First-principles data

Compound	Symmetry	Case	Method	Result	lab value
Cs2PoAt6	Fm-3m	-	HSE06	calculated electronic band gap 1.6 eV	-
rhombohedral BiAlO3	R3c	-	LDA	hole effective mass m$_h$* harmonically averaged over directions 1.657 m0	-
Cu$_2$GeS$_3$	Fdd2, No. 43	-	HSE06	calculated widest band gap in the vicinity of the Fermi level 1.121 eV; calculated electronic gap between occupied and empty levels 1.121 eV	Cu2GeS3 (Cc): band gap 1.59 eV (exciton photoluminescence)
Zr$_2$Pt$_4$S$_6$AsSe$_5$	Cm, No. 8	close pair	r2SCAN+D3(BJ)	d$_{min}$(As–As) 3.055 Å	-